SrAlNbO5 in C2/c, no. 15; HSE06; theoretical electronic band gap 4.73 eV
Sr4Ca5MgTe10 in R-3m, no. 166, gap: G0W0, wavelength: 248, period: 100, width: 30, height: 150; r2SCAN with the gap of G₀W₀@r2SCAN, with independent particles; n (film, λ = 248 nm) 3.22; film k at 248 nm 1.12
In3PO4 in P6_3, no. 173; r2SCAN+rVV10; theoretical lowest direct bandgap 1.57 eV
LiBe5NOF12 in P1, no. 1; r2SCAN+rVV10; bulk modulus B 24 GPa
VO2 (vanadium dioxide) in P2_1/c, no. 14; r2SCAN; maximum local magnetic moment 0.80 μ_B; saturation magnetization 0.35 T; min(E_non-FM) − EFM 16 meV per magnetic atom
Pd3P4S2 in Pbca; r2SCAN+rVV10; bulk modulus B 83 GPa
CaZrN2 in R-3m, no. 166; r2SCAN; theoretical electronic band gap 0.83 eV
MoRe2B in Cmcm, no. 63, spin-orbit: if heavy; the bands' velocities (r2SCAN, with PBEsol's spin-orbit correction); Drude plasma energy at the r2SCAN level, with any correction for the spin-orbit interaction 3.70 eV
NiGa4Al5 in P4/mmm, no. 123; r2SCAN; net magnetic moment μ 0.00 μB/atom
Be3P2 in Pmma; r2SCAN+rVV10; G-modulus 77 GPa; E 184 GPa
stibiocolumbite (NbSbO4); r2SCAN+rVV10; mean atomic volume 13.4 Å3/atom; vs experimental value: volume = 13.47 Å³/atom (diffraction)
Rb3ReO5 in P-3, no. 147, (11-21) face; r2SCAN (remark: perhaps lowered by a distortion); E_surf 0.20 J/m²